First-principles data

- InGaAl4N6 (Cm): PET-MAD-S 1.6 (machine-learned potential) volume per atom 11.4 Å3/atom
- tetragonal CuCo2 (P4/mmm): MACE-MPA-0 (machine-learned potential) volume per atom 13.9 Å3/atom
- hexagonal SnPt: DFT-PBE (remark: without LO-TO splitting) highest Γ-point phonon frequency 178 cm^-1
- tetragonal TaLuO4 (P-4m2): DFT-PBEsol volume per atom 11.0 Å3/atom [expt.: TaLuO4 (P2/c): volume = 11.92 Å³/atom (diffraction)]
- beta-cristobalite SiO2 (I-42d), pressurized to 7.5 GPa: DFT-PBEsol mean high-frequency relative permittivity 2.528 [expt.: SiO2 (α-quartz, P3121) at ambient pressure: electronic permittivity = 2.4]
- cubic BN: DFT (LDA) polycrystalline shear modulus in the Voigt-Reuss-Hill approximation 405.2 GPa, Young's modulus (Voigt–Reuss–Hill average) 905.3 GPa, elastic stiffness c11 820.6 GPa, elastic stiffness c12 180.7 GPa, elastic stiffness c44 474.7 GPa [expt.: shear modulus = 409 GPa (cubic, isotropic average), Young's modulus = 900 GPa (cubic), C11 = 820 GPa (cubic, 298 K), C12 = 190 GPa (cubic (c-BN)), C44 = 480 GPa]
- cubic TiSrO3, +1.6% axial strain along [110] at fixed cross-section: DFT-PBE calculated bandgap 1.77 eV [expt.: unstrained TiSrO3 (Pm-3m): band gap = 3.2 eV (bulk)]
- monoclinic Sn4S3Se2Te3 (Pm), -1.2% axial strain in the [010] direction: PBE+D3(BJ) volume per atom 26.4 Å3/atom
- HfTi2Cr2N5 (R3m): DFT-PBE density 7.669 g/cm³, mean nearest-neighbour (NN) spacing 2.115 Å, lattice constant a 3.061 Å, lattice parameter c 35.89 Å, average Hf-site bond length (6 nearest neighbors) 2.204 Å
- Ga2AlPAs2 (I-4m2), -0.75% uniaxial strain along [100]: PET-OMAD-S+D3(BJ) (machine-learned potential) E(ε) − E(0) 0.386 meV per atom, uniaxial stress (tension positive) -0.787 GPa
- AlAs, (001)-plane biaxial strain: -1%: PBE+D3 E(ε) − E(0) 1.597 meV per atom, average in-plane stress (σ_xx + σ_yy)/2 (tensile > 0) -1.106 GPa
- hexagonal diamond Si (P63/mmc): SCC-DFTB (tight binding) volume per atom 20.4 Å3/atom [expt.: Si (Fd-3m): volume = 20.02 Å³/atom (diffraction)]